Sr5SbP2 [I4/mcm] by r2SCAN+rVV10 -> elastic constant (C11) 77.9 GPa, elastic constant (C12) 22.7 GPa, elastic constant (C13) 19.1 GPa, elastic constant (C33) 64.3 GPa, elastic constant (C44) 26.7 GPa, elastic constant (C66) 35.0 GPa
rhombohedral Ca-Y-Rh compound CaY3Rh8 [R3m, no. 160] by r²SCAN -> elastic constant (C11) 253 GPa, elastic constant (C12) 118 GPa, elastic constant (C13) 107 GPa, elastic constant (C33) 264 GPa, elastic constant (C44) 57.7 GPa, elastic constant (C14) -14.3 GPa
orthorhombic NaNbO(SeO3)2 [Cmc21, no. 36] by r2SCAN+rVV10 -> elastic constant (C11) 59.6 GPa, elastic constant (C12) 25.5 GPa, elastic constant (C13) 17.1 GPa, elastic constant (C22) 52.9 GPa, elastic constant (C23) 14.8 GPa, elastic constant (C33) 167 GPa
rhombohedral Mg2Ni3P (magnesium nickel phosphide) [R-3m, no. 166] by r²SCAN -> elastic constant (C11) 247 GPa, elastic constant (C12) 81.9 GPa, elastic constant (C13) 84.5 GPa, elastic constant (C33) 305 GPa, elastic constant (C44) 68.5 GPa, elastic constant (C14) 6.2 GPa
monoclinic SrBiAuSe3 (strontium bismuth gold selenide) [P21/m, no. 11] by r2SCAN+rVV10 -> elastic constant (C44) 12.6 GPa, elastic constant (C55) 8.3 GPa, elastic constant (C66) 56.0 GPa, elastic constant (C15) -3.0 GPa, elastic constant (C25) -3.8 GPa, elastic constant (C35) -1.0 GPa
monoclinic Ca2ZnWO6 (calcium zinc tungsten oxide) [C2/m, no. 12] by r²SCAN -> elastic constant (C44) 56.1 GPa, elastic constant (C55) 62.3 GPa, elastic constant (C66) 51.2 GPa, elastic constant (C15) -22.6 GPa, elastic constant (C25) -2.6 GPa, elastic constant (C35) -24.8 GPa
monoclinic Bi2CuMnO6 (bismuth copper manganese oxide) [C2, no. 5] by r2SCAN+U -> elastic constant (C46) -3.4 GPa
monoclinic C8H8Br2CoN2S2 [C2/c, no. 15] by r2SCAN+rVV10 -> elastic constant (C44) 7.9 GPa, elastic constant (C55) 28.1 GPa, elastic constant (C66) 6.5 GPa, elastic constant (C15) 30.3 GPa, elastic constant (C25) 5.0 GPa, elastic constant (C35) 20.3 GPa
rutile nickel fluoride [P42/mnm, no. 136] by r2SCAN+U -> elastic constant (C11) 146 GPa, elastic constant (C12) 117 GPa, elastic constant (C13) 94.9 GPa, elastic constant (C33) 221 GPa, elastic constant (C44) 45.6 GPa, elastic constant (C66) 103 GPa [observed: C11 145 GPa (300 K, ultrasonic pulse superposition), C12 110.4 GPa (300 K, ultrasonic pulse superposition), C13 90.9 GPa (300 K, ultrasonic pulse superposition), C33 220.8 GPa (300 K, ultrasonic pulse superposition), C44 46.5 GPa (300 K, ultrasonic pulse superposition), C66 99.4 GPa (300 K, ultrasonic pulse superposition)]
Ca2Zn2P3 [C2/m] by r²SCAN -> elastic constant (C46) -5.3 GPa
monoclinic aluminum telluride [Cc, no. 9] by r2SCAN+rVV10 -> elastic constant (C11) 61.3 GPa, elastic constant (C12) 18.2 GPa, elastic constant (C13) 13.4 GPa, elastic constant (C22) 52.9 GPa, elastic constant (C23) 12.2 GPa, elastic constant (C33) 75.0 GPa
tetragonal Sc-Cu-Ag compound Sc3Cu2Ag [P4/mmm, no. 123] by r²SCAN -> elastic constant (C11) 136 GPa, elastic constant (C12) 69.6 GPa, elastic constant (C13) 74.2 GPa, elastic constant (C33) 132 GPa, elastic constant (C44) 51.4 GPa, elastic constant (C66) 45.1 GPa
tetragonal Zr-Ta-Mn compound ZrTa2Mn3 [P4/mmm, no. 123] by r²SCAN -> elastic constant (C11) 410 GPa, elastic constant (C12) 111 GPa, elastic constant (C13) 110 GPa, elastic constant (C33) 398 GPa, elastic constant (C44) 69.6 GPa, elastic constant (C66) 73.5 GPa
triclinic FeGa2SnO6 (iron gallium tin oxide) [P1, no. 1] by r2SCAN+U -> elastic constant (C44) 49.1 GPa, elastic constant (C55) 62.9 GPa, elastic constant (C66) 86.9 GPa, elastic constant (C14) 5.4 GPa, elastic constant (C15) 12.7 GPa, elastic constant (C16) 0.4 GPa
monoclinic C7H13Cl3HgN2 [Cc, no. 9] by r2SCAN+rVV10 -> elastic constant (C46) -1.0 GPa
tetragonal LaPdZnSi2 (lanthanum palladium zinc silicide) [I-4m2, no. 119] by r²SCAN -> elastic constant (C11) 190 GPa, elastic constant (C12) 60.8 GPa, elastic constant (C13) 81.1 GPa, elastic constant (C33) 192 GPa, elastic constant (C44) 84.2 GPa, elastic constant (C66) 55.0 GPa
trigonal CoCuSb2 (cobalt copper antimonide) [P-3m1, no. 164] by r²SCAN -> elastic constant (C11) 162 GPa, elastic constant (C12) 79.2 GPa, elastic constant (C13) 73.9 GPa, elastic constant (C33) 170 GPa, elastic constant (C44) 47.0 GPa, elastic constant (C14) 7.9 GPa
monoclinic calcium hypophosphite [C2/c, no. 15] by r2SCAN+rVV10 -> elastic constant (C11) 22.6 GPa, elastic constant (C12) 18.8 GPa, elastic constant (C13) 15.4 GPa, elastic constant (C22) 58.0 GPa, elastic constant (C23) 14.1 GPa, elastic constant (C33) 36.0 GPa
monoclinic Ba-La-Pt compound Ba5LaPt4 [C2/m, no. 12] by r²SCAN -> elastic constant (C44) 12.3 GPa, elastic constant (C55) 10.1 GPa, elastic constant (C66) 12.6 GPa, elastic constant (C15) 2.1 GPa, elastic constant (C25) -2.3 GPa, elastic constant (C35) -3.4 GPa
orthorhombic Cs2KInSb2 (cesium potassium indium antimonide) [Ibam, no. 72] by r2SCAN+rVV10 -> elastic constant (C11) 22.8 GPa, elastic constant (C12) 10.0 GPa, elastic constant (C13) 6.2 GPa, elastic constant (C22) 28.4 GPa, elastic constant (C23) 11.6 GPa, elastic constant (C33) 34.2 GPa
tetragonal BaCrSi4O10 [P4/ncc, no. 130] by r2SCAN+U -> elastic constant (C11) 178 GPa, elastic constant (C12) 97.0 GPa, elastic constant (C13) 60.7 GPa, elastic constant (C33) 94.7 GPa, elastic constant (C44) 19.3 GPa, elastic constant (C66) 58.8 GPa
hexagonal Sr2CuAuSb2 (strontium copper gold antimonide) [P-6m2, no. 187] by r2SCAN+rVV10 -> elastic constant (C11) 135 GPa, elastic constant (C12) 52.0 GPa, elastic constant (C13) 25.3 GPa, elastic constant (C33) 69.1 GPa, elastic constant (C44) 30.5 GPa
Ba2PtGa [P21/m] by r²SCAN -> elastic constant (C44) 0.7 GPa, elastic constant (C55) 11.8 GPa, elastic constant (C66) 5.8 GPa, elastic constant (C15) 2.8 GPa, elastic constant (C25) -2.3 GPa, elastic constant (C35) -1.3 GPa
triclinic Tl2U3O8(IO3)4 [P-1, no. 2] by r²SCAN -> elastic constant (C24) -1.7 GPa, elastic constant (C25) 7.2 GPa, elastic constant (C26) -6.7 GPa, elastic constant (C34) -3.6 GPa, elastic constant (C35) -1.0 GPa, elastic constant (C36) 0.5 GPa
monoclinic Sr3Pt4Ge2 (strontium platinum germanide) [C2/m, no. 12] by r²SCAN -> elastic constant (C46) -6.5 GPa
monoclinic Cu2InSe2S [Cc, no. 9] by r²SCAN -> elastic constant (C44) 18.4 GPa, elastic constant (C55) 19.3 GPa, elastic constant (C66) 26.7 GPa, elastic constant (C15) 9.1 GPa, elastic constant (C25) -9.7 GPa, elastic constant (C35) -1.0 GPa
triclinic FeGeF6 [P-1, no. 2] by r2SCAN+U -> elastic constant (C24) 26.8 GPa, elastic constant (C25) -2.7 GPa, elastic constant (C26) -9.9 GPa, elastic constant (C34) -2.2 GPa, elastic constant (C35) 2.4 GPa, elastic constant (C36) -3.0 GPa
hexagonal Nb-Ir-Ga compound Nb2IrGa3 [P63/mmc, no. 194] by r²SCAN -> elastic constant (C11) 294 GPa, elastic constant (C12) 131 GPa, elastic constant (C13) 140 GPa, elastic constant (C33) 338 GPa, elastic constant (C44) 103 GPa
monoclinic KPrSiS4 [P21, no. 4] by r2SCAN+rVV10 -> elastic constant (C44) 11.2 GPa, elastic constant (C55) 15.8 GPa, elastic constant (C66) 15.0 GPa, elastic constant (C15) -11.2 GPa, elastic constant (C25) 0.9 GPa, elastic constant (C35) 0.2 GPa
triclinic C22H34CoN2O20Zn [P-1, no. 2] by r2SCAN+U+rVV10 -> elastic constant (C24) 3.0 GPa, elastic constant (C25) 2.8 GPa, elastic constant (C26) 3.9 GPa, elastic constant (C34) -12.4 GPa, elastic constant (C35) 14.0 GPa, elastic constant (C36) -2.8 GPa
orthorhombic Ba4AlNbO8 (barium aluminum niobium oxide) [Cmmm, no. 65] by r²SCAN -> elastic constant (C11) 218 GPa, elastic constant (C12) 75.7 GPa, elastic constant (C13) 39.6 GPa, elastic constant (C22) 179 GPa, elastic constant (C23) 72.7 GPa, elastic constant (C33) 218 GPa
LaPd6Bi [P4/mmm] by r²SCAN -> elastic constant (C11) 177 GPa, elastic constant (C12) 99.3 GPa, elastic constant (C13) 108 GPa, elastic constant (C33) 172 GPa, elastic constant (C44) 51.8 GPa, elastic constant (C66) 40.7 GPa